compound, symmetry, functional, volume [A^3/atom], experimental value
rhombohedral K2O3Sn2, -, MACE-MPA-0+D3(BJ) (machine-learned potential), 21.9, volume = 21.28 Å³/atom (diffraction)
CGe3, "P3m1, No. 156", PBE, 18.3, -